DFT results

zhangpeishanite (BaFCl) by GGA-PBE -> directionally averaged hole effective mass (harmonic mean) 1.679 m_e, GH 18.02 GPa, aggregate Young's modulus Y (VRH) 47.14 GPa, single-crystal elastic constant C11 67.87 GPa, single-crystal elastic constant C12 22.58 GPa; vs experiment: C11 71.9 GPa (sound velocities), C12 28.2 GPa (sound velocities)
Ga3AlAs3Sb in Cm by GGA-PBEsol -> directionally averaged hole effective mass (harmonic mean) 0.080 m_e
příbramite (copper antimony diselenide), +1.5% (001) biaxial strain by GLLB-SC -> directionally averaged hole effective mass (harmonic mean) 1.490 m_e
CaTi2SnO6 in P4/mmm by GGA-PBEsol (remark: doubtful) -> directionally averaged hole effective mass (harmonic mean) 0.772 m_e
SrPbTi2O6 in P4/mmm, ε_[001] = -2%, uniaxial by r²SCAN (remark: doubtful) -> directionally averaged hole effective mass (harmonic mean) 1.633 m_e
Ba2SiGeF12 in C2/m by BLYP -> directionally averaged hole effective mass (harmonic mean) 3.810 m_e
CdSnSi2O7 in C2, +0.75% (001) biaxial strain by GGA-PBE -> directionally averaged hole effective mass (harmonic mean) 1.944 m_e, strain energy 0.743 meV per atom, mean in-plane normal stress in the tension-positive convention 1.468 GPa
Ga5P2As2Sb in I-4m2 by TPSS -> directionally averaged hole effective mass (harmonic mean) 0.128 m_e
Bi2TaSbO8 in Cm, -0.75% (010) biaxial strain by GGA-PBEsol (remark: doubtful) -> directionally averaged hole effective mass (harmonic mean) 1.620 m_e
scandium niobate in Cmmm, (010)-plane biaxial strain: +2.4%, cell clamped out of plane by GGA-PBEsol -> directionally averaged hole effective mass (harmonic mean) 2.244 m_e
pre-perovskite lead titanate by r2SCAN+rVV10 -> directionally averaged hole effective mass (harmonic mean) 1.088 m_e
sulvanite-type copper tantalum sulfide in P-43m by GGA-PBE -> directionally averaged hole effective mass (harmonic mean) 0.842 m_e
tin monoxide in Pmn21 by rVV10 -> directionally averaged hole effective mass (harmonic mean) 0.932 m_e
Cd4HfSnO8 in P2/m, +1% biaxial strain in the (010) plane by GGA-PBEsol -> directionally averaged hole effective mass (harmonic mean) 1.607 m_e
KScTi2O6 in P4/mmm by GGA-PBE -> directionally averaged hole effective mass (harmonic mean) 1.438 m_e
sodium germanate in Cmc21, (001)-plane biaxial strain: +3%, cell clamped out of plane by GLLB-SC (remark: doubtful) -> directionally averaged hole effective mass (harmonic mean) 4.229 m_e